## InGa2ScN4 (P3m1)
GW (G0W0 from PBE) results
calculated bandgap energy: 1.97 eV

## Mg2ZrTiO6 (No. 123), at a pressure of 5 GPa
PBE0 results
calculated bandgap energy: 3.23 eV

## WMoSTe3 (P3m1)
GW (G0W0 from PBE) results
calculated bandgap energy: 0.88 eV

## Bi2Te3 (R-3m), +1.6% biaxial strain in the (0001) plane, other dimensions held
DFT (LDA) results
remark: doubtful: the gap is so narrow that the bands may be crossed or inverted
calculated bandgap energy: 0.11 eV
experimental value: unstrained Bi2Te3 (rhombohedral tetradymite, R-3m): band gap 0.13 eV (earlier experiments)

## AlGa5N6 (P-6m2)
hybrid DFT (HSE06) results
calculated bandgap energy: 2.59 eV

## Ruddlesden-Popper Sr2ZrO4 (I4/mmm), at 12 GPa
HSE06@PBE results
calculated bandgap energy: 5.21 eV

## CrSi2 (P6422), at 3 GPa
vdW-DF-cx results
calculated bandgap energy: 0.35 eV
experimental value: CrSi2 (P6222) at ambient pressure: band gap 0.3 eV (approximate)

## CdSnPSb (No. 160)
DFT (r2SCAN) results
calculated bandgap energy: 0.29 eV

## manganese selenide (No. 194)
SCAN results
calculated bandgap energy: 0.49 eV
experimental value: MnSe (NaCl type, Fm-3m): band gap 2.5 eV

## SnCdO2 (No. 99), at the lattice parameters of SnGeO2
PW91 results
remark: doubtful: the gap is so narrow that the bands may be crossed or inverted
calculated bandgap energy: 0.04 eV

## KScRu2O6 (No. 121)
DFT (r2SCAN) results
calculated bandgap energy: 0.00 eV

## Ge3Si3N8 (No. 5), +1.5% biaxial strain parallel to (010)
HSE06@PBE results
calculated bandgap energy: 3.91 eV

## TaRu2Ag (No. 225), at a pressure of 10 GPa
DFT-PBE results
calculated bandgap energy: 0.00 eV

## Ga2TeSe (No. 156), at a pressure of 2 GPa
GLLB-SC results
calculated bandgap energy: 0.86 eV
experimental value: GaTe0.5Se0.5 (alloy, monoclinic, C2/m): band gap 1.8 eV (nanostructure, photoluminescence)

## ScGaSi2O7 (No. 5)
DFT-PBEsol results
calculated bandgap energy: 4.18 eV

## zinc-blende cadmium sulfide (No. 216), +2% biaxial strain parallel to (001)
PBE+D4 results
calculated bandgap energy: 0.93 eV
experimental value: unstrained CdS (sphalerite, F-43m): band gap 2.4 eV

## 3C-silicon carbide (No. 216), +4.5% biaxial strain in (001), no Poisson relaxation
GFN1-xTB (tight binding) results
calculated bandgap energy: 1.77 eV
experimental value: unstrained SiC (3C, F-43m): band gap 2.2 eV (298 K)

## MgPb2S2Se (No. 71), -3.6% biaxial strain parallel to (001)
revPBE results
calculated bandgap energy: 0.24 eV

## Sr2Pd2In (No. 15), +1.5% biaxial strain parallel to (100)
DFT (LDA) results
calculated bandgap energy: 0.00 eV

## NaCl-type thallium bromide
HSE06@PBE results
calculated bandgap energy: 2.50 eV
experimental value: TlBr (cubic, Pm-3m): band gap 2.64 eV (4.2 K)

## magnesium indium oxide (No. 139)
DFT-PBE results
calculated bandgap energy: 0.00 eV

## Mg2ZnO3 (No. 12), -3% biaxial strain parallel to (010)
WC results
calculated bandgap energy: 3.00 eV

## AsAl2BN4 (No. 8)
PBE0@PBE results
calculated bandgap energy: 2.28 eV

## In2GaP2As (No. 44)
hybrid DFT (HSE06) results
calculated bandgap energy: 1.27 eV